{"compound": "CdSc2Si2", "space_group": "P4/mbm", "method": "HSE06", "theoretical energy band gap [eV]": 0.00}
{"compound": "ordered ZnS0.75Se0.25", "space_group": "Amm2", "method": "r2SCAN", "theoretical energy band gap [eV]": 2.30}
{"compound": "Ba10InGa", "space_group": "I4/mmm", "method": "HSE06", "theoretical energy band gap [eV]": 0.00}
{"compound": "AlRu", "space_group": "P4/mmm", "method": "HSE06", "theoretical energy band gap [eV]": 0.00, "measured": "AlRu (Pm-3m): band gap = 0 eV (metallic, no gap)"}
{"compound": "In3P2Sb", "space_group": "I-4m2", "system": "at 2 GPa", "method": "B3LYP", "theoretical energy band gap [eV]": 1.01}
{"compound": "Ga7Sb5As2", "space_group": "R3m", "system": "at 1 GPa", "method": "PBE0+SOC", "theoretical energy band gap [eV]": 0.59}
{"compound": "AlAs", "space_group": "P4/nmm", "method": "r2SCAN+rVV10", "theoretical energy band gap [eV]": 0.78, "measured": "AlAs (F-43m): band gap = 2.16 eV"}
{"compound": "Br6CdCsGa", "space_group": "P312", "system": "on the lattice of CsScCdBr6", "method": "LAK", "theoretical energy band gap [eV]": 3.15}
{"compound": "Al2AsIn2PSb2", "space_group": "Fmm2", "system": "+1% uniaxial strain along [100]", "method": "TASK", "theoretical energy band gap [eV]": 1.18}
{"compound": "GaO2PS", "space_group": "P4mm", "method": "LDA", "theoretical energy band gap [eV]": 0.30}
{"compound": "AlGa2N3", "space_group": "I-4m2", "system": "at 2.5 GPa", "method": "mBJ", "theoretical energy band gap [eV]": 3.61, "measured": "AlGa2N3 (alloy, P63mc): band gap = 4.09 eV (film, photoluminescence peak)"}
{"compound": "Ge2NiPd2Ru", "space_group": "P-4m2", "system": "+1.5% uniaxial strain along [001], other dimensions held", "method": "PBEsol", "theoretical energy band gap [eV]": 0.00}
{"compound": "CGe2Pb5", "space_group": "I-42m", "method": "PBEsol", "theoretical energy band gap [eV]": 0.00}
{"compound": "θ-tantalum nitride", "space_group": "P-6m2", "system": "-1.5% biaxial strain in the (10-10) plane", "method": "HSE06", "remark": "doubtful", "theoretical energy band gap [eV]": 0.23, "measured": "unstrained TaN (ε, hexagonal B35): band gap = 0 eV (a metal, no gap)"}
{"compound": "NiPt7", "space_group": "Fm-3m", "method": "r2SCAN+SOC", "theoretical energy band gap [eV]": 0.00}
{"compound": "silica (SiO2)", "space_group": "I-4", "method": "HSE06", "theoretical energy band gap [eV]": 7.48, "measured": "SiO2 (phase not stated): band gap = 9.0 eV (indirect)"}